Cs2InH5 in P4/mmm, +1% uniaxial strain along [110]; DFT-r2SCAN; calculated minimum vertical band gap 2.377 eV
orthorhombic C3H5N3O8 in Cmc2_1; HSE06+D3(BJ); calculated minimum vertical band gap 5.642 eV
hexagonal HgCsNO3Cl2 in P6_3/mmc, (10-10) biaxial strain, ε = +0.5%; mTASK; calculated minimum vertical band gap 4.367 eV; vs observed: unstrained HgCsNO3Cl2 (P63/mmc): band gap = 3.1 eV
monoclinic Sc2GeO5 in C2/c, -2% uniaxial strain parallel to [010]; DFT-HSE06; calculated minimum vertical band gap 6.260 eV
Co4P4Se3S in R3, +1% biaxial strain in the (11-20) plane; SCAN0; calculated minimum vertical band gap 3.153 eV
CsRbLa2O4 in P-6m2; OFR2; calculated minimum vertical band gap 3.199 eV
orthorhombic Mg2PbSe2Te in Immm, +0.75% uniaxial strain parallel to [001]; DFT-HSE06; calculated minimum vertical band gap 1.807 eV; orientationally averaged effective hole mass (harmonic average) 0.147 m_e; E(ε) − E(0) 0.385 meV atom⁻¹; applied uniaxial stress (σ > 0 for tension) 0.647 GPa
C28H26Pb2 in P-1; GLLB-SC; calculated minimum vertical band gap 1.532 eV
C9H3I2NO2S in C2/c; rVV10; calculated minimum vertical band gap 2.382 eV
Cu3AgGa2Al2Te8 in C2; PBEsol0; calculated minimum vertical band gap 1.626 eV
tetragonal carbon dioxide in P4_2/mnm, at a pressure of 0.5 GPa; sX-LDA; calculated minimum vertical band gap 8.392 eV
tetragonal GeHf4C4Sn in I-4; MGGAC; calculated minimum vertical band gap 0.980 eV
triclinic C18H18Cl2N2O2 in P-1, (010) biaxial strain, ε = -2%; r²SCAN+rVV10; calculated minimum vertical band gap 3.058 eV
orthorhombic SnCu2Te3 in Imm2, +1.5% biaxial strain in (010), no Poisson relaxation; DFT-HSE06 (remark: doubtful); calculated minimum vertical band gap 0.244 eV
Sr4ZnCdGe4O2S12 in P-4; DFT-PBEsol; calculated minimum vertical band gap 2.367 eV
tetragonal SnGa2Te in I-42d; PBE0; calculated minimum vertical band gap 1.150 eV